Calculated properties

When GaS (3-layer polytype, R-3m) is measured, the band gap is 2.55 eV (film, room-temperature photoluminescence). GaS (gallium(II) sulfide) (R-3m) was studied in HLE17, where its computed largest Eg near the Fermi energy equals 2.179 eV and its computed highest occupied to lowest unoccupied eigenvalue gap equals 2.179 eV. Hf2ZrS4Se2 (P3m1) was studied in r²SCAN+D3(BJ), where its computed largest Eg near the Fermi energy equals 0.875 eV and its computed highest occupied to lowest unoccupied eigenvalue gap equals 0.875 eV. Substitutional copper on the manganese site (CuMn) in rubidium manganese iodide RbMnI3 (P6_3/mmc) (1 of 6 replaced) was studied in TASK, where its computed largest Eg near the Fermi energy equals 3.204 eV and its computed highest occupied to lowest unoccupied eigenvalue gap equals 0.000 eV. Substitutional scandium on the magnesium site (ScMg) in magnesium molybdenum fluoride MgMoF5 (C2/c) (1 of 4 replaced) was studied in r2SCAN (remark: not the ground state), where its computed largest Eg near the Fermi energy equals 1.293 eV and its computed highest occupied to lowest unoccupied eigenvalue gap equals 0.000 eV.